- BaH2 in P42/mnm: time-dependent LDA main EELS peak energy (TDDFT) 24.1 eV
- tetragonal Ba$_2$MoO$_4$ in I4/mmm: r2SCAN meta-GGA theoretical band-gap energy 0.0 eV
- half-Heusler LiMgSb in F$\bar{4}$3m: DFT (PBEsol) E$_f$ -0.6 eV per atom
- perovskite KMgF3 in Pm-3m: r2SCAN+rVV10 theoretical band-gap energy 8.3 eV
- tetragonal ZrNiPt$_2$ in P4/mmm: DFT (PBEsol) mass density 15.00 g/cm^3, DOS at E$_F$ 0.18 per eV per atom
- Ge2TeSe in P21/c: r2SCAN+rVV10 magnetic moment per atom 0.0 μ_B/atom
- orthorhombic indium monobromide in Cmcm: r2SCAN meta-GGA high-frequency dielectric constant 7.46 [measured: electronic permittivity 6.5]
- orthorhombic chromium tetraboride in Pnnm: PBEsol, quasi-harmonic to first order direction-averaged linear CTE at 300 K from PBEsol 5.2 ppm/°C, average α$_L$ (PBEsol, 300–1000 K) 7.7 ppm/°C, PBEsol Grüneisen parameter γ at 300 K 1.30
- tetragonal AlPaO$_4$ in I4$_1$/amd: r2SCAN, Reuss's bound at 300 K bulk modulus (Reuss bound) at 300 K calculated with r²SCAN 208 GPa
- Au2(SO4)3 in I41/a: r2SCAN+rVV10 magnetic moment per atom 0.0 μ_B/atom
- orthorhombic GaAl$_4$Sb$_5$ in Imm2: r2SCAN meta-GGA r2SCAN-calculated ε$_{inf}$ 10.94
- rhombohedral YSnP$_2$ in R$\bar{3}$m, (10$\bar{1}$4) surface plane: r2SCAN meta-GGA work function Φ 4.0 eV
- Zr2CSe MAX phase in P63/mmc: PBEsol, Reuss's bound at 300 K PBEsol-calculated K$_{Reuss}$ at 300 K 160 GPa
- trigonal BiNb$_6$S$_8$ in P$\bar{3}$: r2SCAN+rVV10 atomic volume 18 Å^3/atom
- trigonal MgZn$_3$O$_4$ in P3m1: HSE06 hybrid DFT theoretical band-gap energy 2.9 eV [measured: Mg0.25Zn0.75O (alloy, wurtzite, P63mc): band gap 3.8 eV (film, 300 K, optical absorption)]
- ThAsSe in P4/nmm: DFT (PBEsol) magnetic moment per atom 0.0 μ_B/atom
- hexagonal SrZnGe in P6$_3$/mmc: r2SCAN meta-GGA transport spin polarisation P$_t$ (negative for minority spin) 0.0 %
- NbAs in P42mc: DFT (PBEsol) E$_f$ -0.8 eV per atom
- trigonal Ni$_2$HfS$_2$ in P$\bar{3}$m1: r2SCAN meta-GGA magnetic moment per atom 0.0 μ_B/atom
- hexagonal trisodium bismuthide in P6$_3$/mmc: r2SCAN with spin-orbit coupling E$_g$ (r2SCAN+SOC) 0.00 eV [measured: Na3Bi (6-layer polytype, P63/mmc): band gap 0.07 eV (film, 4 layers, 4.5 K, scanning tunnelling spectroscopy)]
- monoclinic TaW$_2$Te$_6$ in Cm, wavelength: 633, thickness: 10: r2SCAN meta-GGA CIE b* 3, chroma √(a*² + b*²) 5, solar-weighted absorptance of a planar surface 62 %, daylight transmittance at a film thickness of 10 nm 28 %, spectral width of the hyperbolic region 0.27 eV, polarization contrast in reflectance at 633 nm 5 points
- Rh3InSnSe2 in R-3m: isotropic Eliashberg theory in PBEsol superconducting T$_c$ within the isotropic approximation to Eliashberg theory 0.0 K
- rhombohedral cadmium dichloride in R$\bar{3}$m: DD-RSH-CAM with spin-orbit coupling theoretical band-gap energy 6.6 eV [measured: band gap 6.4 eV (single crystal, near-normal-incidence reflectance)]
- delta-zinc(II) chloride: r2SCAN+D4 theoretical Kane parameter E$_p$ for the transition across the lowest direct bandgap 2.34 eV, theoretical energy of the absorption threshold above the fundamental gap 0.04 eV
- monoclinic InTeBr in P2$_1$/c: r2SCAN+rVV10 effective mass of electrons 0.63 m_0
- Hf4Al3 in P6/mmm: r2SCAN+rVV10 mass density 9.97 g/cm^3, energy relative to the most stable decomposition products -48 meV/atom, E$_{coh}$ 5.87 eV per atom, DOS at E$_F$ 0.33 per eV per atom [measured: density 9.844 g/cm³ (X-ray)]
- cubic HfRe in Pm$\bar{3}$m: r2SCAN meta-GGA E$_f$ -0.3 eV per atom
- rock-salt NaBr in Fm-3m: DD-RSH-CAM with spin-orbit coupling theoretical band-gap energy 7.2 eV [measured: band gap 7.4 eV]
- rhombohedral caesium hydroxide in R3m: r2SCAN meta-GGA atomic volume 21 Å^3/atom
- hexagonal PbZrS$_2$ in P6$_3$/mmc: DFT (PBEsol) electron-phonon resistivity at 300 K 41 μΩ-cm
- hexagonal CaPd$_3$Tl$_2$ in P6mm: r2SCAN meta-GGA intraband plasma energy at the r2SCAN level 5.05 eV, line resistivity at 8 nm linewidth and 300 K (square cross-section, r2SCAN) 11.2 μΩ-cm, ρ$_{ph}$(77 K) from Ziman's formula with r2SCAN 1.90 μΩ-cm, r2SCAN relative temperature coefficient of the electron-phonon resistivity, d(ln ρ)/dT, at 300 K 0.34 % per K, electron transport lifetime τ$_{tr}$ at 300 K (Drude model, r2SCAN) 21.5 fs, ratio of the resistivity along the least conductive direction to that along the most conductive 6.61
- orthorhombic YCo$_2$SnC in Cmcm: r2SCAN meta-GGA atomic volume 15 Å^3/atom